Simulation summary

In experiments on AlCe (Cmcm), the saturation moment per atom is 0.8 μB (in a saturating field, 2 K, magnetisation at 140 kOe).
Q: What does DFT (PBEsol) give for AlCe (Cmcm)?
A: The net magnetization is 0.28 μ_B/atom.

Task: estimate the r2SCAN meta-GGA result for a (100) film of SrFeCoSi2 (about 12 Å thick) (remark: doubtful).
Answer: net magnetization 0.35 μ_B/atom

Q: What does SCAN+rVV10 give for Sn2MnO2Cl2 (C2/m) (remark: not the ground state)?
A: The net magnetization is 0.71 μ_B/atom.

Task: estimate the DFT (PBEsol) result for Ni3Pd2Mn2Fe (P2/m) (remark: not the ground state).
Answer: net magnetization 1.58 μ_B/atom

Q: What does optPBE-vdW give for the (11-20) facet of Fe2LaSi (R-3m) (8.1 Å film)?
A: The net magnetization is 0.82 μ_B/atom.

Q: What does HSE06 hybrid DFT give for the (11-20) facet of AlCoRhRu (P3m1) (5.4 Å film)?
A: The net magnetization is 0.99 μ_B/atom.

Q: What does vdW-DF give for the (0001) facet of CoMgO3 (R-3) (18.0 Å film)?
A: The net magnetization is 0.20 μ_B/atom.

Task: estimate the r2SCAN meta-GGA result for the (001) facet of SnGaMn (I4/mmm) (6.1 Å film).
Answer: net magnetization 1.18 μ_B/atom

Q: What does r2SCAN meta-GGA give for Mn3Nb2Ti (P4/mmm) (remark: doubtful)?
A: The net magnetization is 0.06 μ_B/atom.

Q: What does DFT (PBEsol) give for a (100) film of LaCoNiAs2 (about 8 Å thick)?
A: The net magnetization is 0.10 μ_B/atom.

Q: What does DFT (PBEsol) give for SnNi2Ce2 (Immm)?
A: The net magnetization is 0.11 μ_B/atom.

Q: What does HSE06 hybrid DFT give for the (110) surface of Co2ZnAl3 (P4/mmm) (4.0 Å film)?
A: The net magnetization is 0.46 μ_B/atom.

Task: estimate the WC result for the (100) facet of CrLi2NaO4 (I-42m) (5.0 Å film).
Answer: net magnetization 0.12 μ_B/atom

Task: estimate the HSE06 hybrid DFT result for the (0001) facet of Cu3Pd3Cr (P63/m) (11.0 Å film) (remark: not the ground state; doubtful: the cells may be in different spin or electronic states, so their differences needn't come from the stated change).
Answer: net magnetization 0.60 μ_B/atom

Q: What does DFT (PBEsol) give for the (001) facet of α-V2Cu3O8 (P-1) (6.1 Å film)?
A: The net magnetization is 0.08 μ_B/atom.

Q: What does DFT (PBEsol) give for MnFe5Al6 (Cmmm)?
A: The net magnetization is 0.42 μ_B/atom.

Q: What does HSE12s give for ordered Hf0.5Zr0.5CoNiIn (P-4m2)?
A: The net magnetization is 0.64 μ_B/atom.

Task: estimate the r2SCAN meta-GGA result for CrPd3Pt (Cm).
Answer: net magnetization 0.67 μ_B/atom

Q: What does r²SCAN+rVV10 give for CoPt2Cu (R3m)?
A: The net magnetization is 0.59 μ_B/atom.

Q: What does DFT (PBEsol) give for the (100) facet of IrCs2ClBr5 (I4mm) (7.4 Å film)?
A: The net magnetization is 0.11 μ_B/atom.

Q: What does HISS give for the (001) facet of VTi2HfO8 (Immm) (9.9 Å film)?
A: The net magnetization is 0.08 μ_B/atom.

Q: What does r2SCAN meta-GGA give for a (010)-cut slab of NiFe5 (about 15 Å thick ({110} on the underlying cubic axes), with Ru for the outermost Fe) (remark: doubtful: the result may owe much to the strain of another method's geometry)?
A: The net magnetization is 1.92 μ_B/atom.

Q: What does r²SCAN+rVV10 give for the (110) facet of CrCs2F6 (Fm-3m) (12.6 Å film)?
A: The net magnetization is 0.22 μ_B/atom.

Task: estimate the vdW-DF-cx result for a (110)-cut slab of Cu4Ni (about 8 Å thick ({210} on the underlying cubic axes), with Ru for the outermost Cu).
Answer: net magnetization 0.52 μ_B/atom